Crystal & Space group & System & Method & Remark & Result & experimental value \\
\hline
LiSbS2 & Pnma, orthorhombic & - & BEEF-vdW & - & mean atomic volume 23.1 Å^3/atom & - \\
CdZn2SeTe2 & P2, monoclinic & +2.4% uniaxial strain along [010] & DD-PBE0 & - & theoretical band gap 0.64 eV & - \\
chalcopyrite MgSnP2 & - & - & LDA & - & theoretical band gap 1.28 eV & - \\
C & Fd-3m & +2.4% uniaxial strain along [111], other dimensions held & r2SCAN & - & frequency of the lowest Γ-point optical mode (negative values denote imaginary frequencies) 1249 cm⁻¹; mean electronic dielectric constant ε∞ 5.838; orientationally averaged refractive index in the long-wavelength limit 2.416; double refraction (ne − no) 0.070 & unstrained C (diamond, Fd-3m): electronic permittivity 5.7 (from n squared), refractive index 2.41 (red light); unstrained C (graphite, P63/mmc): size of the birefringence 0.5 (single crystal) \\
BaCaSbF & P4/nmm & - & r2SCAN+SOC & - & formation energy -2.31 eV/atom & - \\
Cs2KAc3Te6 & C2/m & - & PET-MAD-S 1.6 (machine-learned potential) & - & formation energy -1.74 eV/atom & - \\
Ni4CuAgAl6 & C2/m, monoclinic & - & PBEsol+DMFT & - & maximum PM-phase persistent d-shell moment 0.039 Bohr magnetons; highest instantaneous on-site magnetic moment of the d electrons 0.928 Bohr magnetons; mass enhancement m*/m 1.106 & - \\
CrIrAu2 & P4/mmm, tetragonal & - & PBEsol & - & mean atomic volume 15.2 Å^3/atom & - \\
BeTe & F-43m, cubic & - & vdW-DF-cx & - & theoretical band gap 1.95 eV & band gap 2.8 eV \\
In3PAsN & Imm2 & - & HSE06 & - & theoretical band gap 0.00 eV & - \\
CdZn3SeTe3 & R3m & - & r2SCAN & - & formation energy -0.60 eV/atom & - \\
CaGeF4 & Amm2, orthorhombic & - & PBEsol & - & Hill-averaged shear modulus GH 28.44 GPa; Hill-averaged Young's modulus 74.21 GPa; ν (Hill average) 0.305; polycrystalline longitudinal sound velocity 5.174 km s⁻¹; shear sound speed (polycrystalline) 2.743 km s⁻¹ & - \\
MgBe2ZnS4 & P-42m & +1% biaxial strain in the (001) plane & SevenNet-0 (machine-learned potential) & - & frequency of the lowest Γ-point optical mode (negative values denote imaginary frequencies) 109.6 cm⁻¹ & - \\
AlSb & P6_3/mmc, hexagonal & +1% biaxial strain in the (0001) plane & HSEsol & - & average DOS within approximately ±0.2 eV of the Fermi level 0.262 states/eV per atom; average vF 8.947 10⁵ m/s; average of the two in-plane principal stresses (tension taken as positive) 1.183 GPa & - \\
CaSnO3 & R-3, rhombohedral & - & DD-RSH-CAM & - & theoretical minimum direct band gap 6.426 eV & - \\
GaP & I4mm, tetragonal & - & LDA & - & mean atomic volume 17.5 Å^3/atom & GaP (F-43m): volume 20.24 Å³/atom (diffraction) \\
In2Al2N3As & Pm, monoclinic & -2% biaxial strain in the (001) plane & PET-MAD-S 1.6 (machine-learned potential) & - & total energy per atom referenced to zero strain 8.525 meV per atom; average of the two in-plane principal stresses (tension taken as positive) -4.572 GPa & - \\
Y2Pt3AuAl2 & P3m1, trigonal & - & PBEsol & - & mean atomic volume 18.6 Å^3/atom & - \\
Ni2AgIn3 & Cmmm, orthorhombic & - & HISS & - & theoretical band gap 0.00 eV & - \\
LiNbCu4 & F-43m & - & PBEsol & - & K0 141 GPa & - \\
OsSb4 & C222_1, orthorhombic & - & HISS+SOC & - & theoretical minimum direct band gap 1.232 eV & - \\
Mg3ZnS4 & R-3m, rhombohedral & - & HSE06 & - & theoretical minimum direct band gap 3.203 eV & - \\
Sr2PtSe & R-3m, rhombohedral & on the lattice of Ba2PtSe & HSE12s & - & theoretical minimum direct band gap 1.832 eV & - \\
HfTe & I4_1md, tetragonal & - & rev-vdW-DF2 & without LO-TO splitting & top zone-centre optical mode 176 cm⁻¹ & - \\
MgTiIrZn & F-43m, cubic & - & HSE06 & - & theoretical band gap 0.00 eV & - \\
SrAuCuGe2 & I-4m2 & - & PET-OMat-S (machine-learned potential) & - & frequency of the lowest Γ-point optical mode (negative values denote imaginary frequencies) 24.38 cm⁻¹ & - \\
Sc2Ni2Ge & Immm, orthorhombic & +1% biaxial strain in the (010) plane & PET-OMAD-S (machine-learned potential) & - & total energy per atom referenced to zero strain 1.868 meV per atom; average of the two in-plane principal stresses (tension taken as positive) 1.941 GPa & - \\
LaRu2Si2N & I4/mmm, tetragonal & -1.5% uniaxial strain along [110] & r2SCAN & - & average DOS within approximately ±0.2 eV of the Fermi level 0.260 states/eV per atom; total energy per atom referenced to zero strain 2.296 meV per atom; uniaxial stress σ (positive in tension) -2.970 GPa & - \\
NaMgBN2 & I-4m2, tetragonal & - & SevenNet-0 (machine-learned potential) & - & frequency of the lowest Γ-point optical mode (negative values denote imaginary frequencies) 157.2 cm⁻¹ & - \\
In2Al2PAs3 & P-4m2, tetragonal & - & PBEsol & - & formation energy -0.31 eV/atom & - \\
Ag2InGaSe4 & I-4 & - & PET-MAD-S 1.6 (machine-learned potential) & - & frequency of the lowest Γ-point optical mode (negative values denote imaginary frequencies) 23.96 cm⁻¹ & - \\
ZnPbSnSe3 & P3m1, trigonal & - & PBEsol & - & mean atomic volume 24.2 Å^3/atom & - \\